compound & space group & case & experiment & functional & calculated energy band gap [eV] \\
\hline
Pt2Cu3Al3 & P-62m & - & - & HSE06 & 0.00 \\
InAl4P3Sb2 & R3m & - & - & AM05 & 0.52 \\
CsRbNa2SeTe & P4mm & - & - & r2SCAN & 2.55 \\
wurtzite CdS & P63mc & - & band gap = 2.42 eV & PBEsol+D3(BJ)+SOC & 1.02 \\
CuAsTe & P3̄m1, No. 164 & - & - & optPBE-vdW & 0.00 \\
Ti-Ir compound TiIr₂ & Cmmm, No. 65 & - & - & HSE06 & 0.00 \\
GaBiO₄ (gallium bismuth oxide) & Cmmm, No. 65 & shear strain of +2.25% between the [100] and [001] directions & - & r2SCAN & 0.00 \\
Ta-Pt compound Ta₇Pt & I4/mmm, No. 139 & under uniaxial strain of -1% in the [100] direction & - & OFR2 & 0.00 \\
In4AlAs5 & R3m & - & - & BEEF-vdW & 0.00 \\
Gd2Si2O7 & C2/m & +1.5% biaxial strain in the (100) plane & - & HSE06 & 6.27 \\
BSiAsN₄ & R3, No. 146 & - & - & WC & 3.76 \\
Ge₃Se₄O₂ & P1, No. 1 & under biaxial strain of +1.2% in the (010) plane & - & evGW0@PBEsol & 2.48 \\
Cu₃TaSe₄ (copper tantalum selenide) & P4̄3m, No. 215 & in the Cu₃AsSe₄ lattice & unstrained Cu3TaSe4 (P-43m): band gap = 2.35 eV & evGW@r²SCAN & 0.80 \\
W₂TaB₂ (tungsten tantalum boride) & P4/mbm, No. 127 & - & - & HSE06 & 0.00 \\
LuAlBr₆ (lutetium aluminum bromide) & C2, No. 5 & - & - & GAM & 3.42 \\
zinc-blende MgSe & - & shear strain of +3.6% between the [001] and [110] directions & unstrained MgSe (zincblende, F-43m): band gap = 4.0 eV & mBJ & 3.92 \\
Nb-Mo compound NbMo & Imma, No. 74 & - & - & optB88-vdW & 0.00 \\
AlGa₃PAs₃ & Pmm2, No. 25 & under uniaxial strain of +1.5% in the [010] direction & - & PBEsol+D3 & 0.94 \\
As₂Te₃ & C2/m, No. 12 & - & As2Te3 (monoclinic, C2/m): band gap = 1.0 eV (0 K) & HSE06+D3(BJ) & 0.26 \\
AlGa₂NP₂ & Imm2, No. 44 & pressure: 8 GPa & - & r²SCANh & 1.35 \\
YGa₂Ge₂ (yttrium gallium germanide) & I4/mmm, No. 139 & - & - & HISS & 0.00 \\
BiSO & I4/mmm, No. 139 & - & - & HSE06 & 1.05 \\
ordered Ba₀.₅Ca₀.₅O & P4/mmm, No. 123 & - & - & HSE12 & 3.94 \\
Sr4CdSnP2As2 & Pm & - & - & PBEsol & 0.52 \\